Simulation summary

Rb2MgCrF6 (P4/mbm) | r2SCAN+U | V/N: 14.2 Å³ per atom
NaMnMoN3 (Cc, no. 9) | HSE06 | V/N: 14.3 Å³ per atom
Na3CuF5 (C2/c) | r2SCAN | V/N: 12.6 Å³ per atom
ZrIr (P6_3/mmc, no. 194) | PBE | V/N: 20.1 Å³ per atom; vs observed: ZrIr (Pm-3m): volume 18.26 Å³/atom (diffraction)
MgAl2S4 (R-3m, no. 166) | r2SCAN | V/N: 21.1 Å³ per atom; vs observed: MgAl2S4 (Pnma): volume 19.10 Å³/atom (diffraction)
Rb2MnCl5 (P4/mmm, no. 123) | r2SCAN+U | V/N: 30.9 Å³ per atom
Np2Se3S2 (P4_2/mcm, no. 132) | r2SCAN | V/N: 22.3 Å³ per atom
ScSiB (Imma, no. 74) | r2SCAN | V/N: 12.9 Å³ per atom
GaCrF6 (R-3) | r2SCAN | V/N: 11.6 Å³ per atom
CsGaSnTe4 (P2, no. 3) | r2SCAN+rVV10 | V/N: 41.7 Å³ per atom
LaHTe (P6_3/mmc, no. 194) | HSEsol | V/N: 22.0 Å³ per atom
MgZrF6 (R-3, no. 148) | r2SCAN | V/N: 15.1 Å³ per atom
RbNaBe2F6 (C2/m, no. 12) | r2SCAN | V/N: 14.3 Å³ per atom
Rb2MnI4 (P2_1/m, no. 11) | r2SCAN+U | V/N: 46.3 Å³ per atom
LiScBr4 (P2/m) | r2SCAN+rVV10 | V/N: 26.4 Å³ per atom
BiCdO2Br (I4mm) | r2SCAN+rVV10 | V/N: 18.8 Å³ per atom